Simulation summary

PoBiBr (P3m1, #156), +2% uniaxial strain along [11-20]
functional: optB88-vdW
volume: 36.9 Å³ per atom

Hf-Cu-Ga compound HfCuGa (P-62m, #189)
functional: MACE-MPA-0 (machine-learned potential)
volume: 16.1 Å³ per atom

ε-Au3In, +2.25% biaxial strain in the (001) plane
functional: PBEsol
volume: 18.1 Å³ per atom
experiment: unstrained Au3In (Pmmn): volume 17.98 Å³/atom (diffraction)

Ag-Pd-Sn compound Ag3Pd2Sn (C2, #5), at 5 GPa
functional: HSE06
volume: 16.5 Å³ per atom

TlInB2O6 (R-3, #148), -3% biaxial strain in the (11-20) plane
functional: PBEsol
volume: 10.6 Å³ per atom

La2Co2Si (lanthanum cobalt silicide) (R-3m, #166)
functional: HSE06
volume: 24.2 Å³ per atom

ordered Ga0.25Al0.75As (R3m, #160), -3% biaxial strain in the (0001) plane
functional: WC
volume: 22.2 Å³ per atom

SrPb2Te3 (strontium lead telluride) (P-3m1, #164)
functional: vdW-DF2
volume: 39.6 Å³ per atom

RbLiMoO4 (rubidium lithium molybdenum oxide) (P63, #173)
functional: HSE06
volume: 18.5 Å³ per atom

Sr4Si3O10 (I4/mmm, #139)
functional: r2SCAN
volume: 10.7 Å³ per atom

TaW2C (Cmmm)
functional: PBEsol
volume: 14.0 Å³ per atom

Ti4ZnRh (P4/nmm), -1.5% uniaxial strain along [110]
functional: PET-OMAD-S (machine-learned potential)
volume: 15.2 Å³ per atom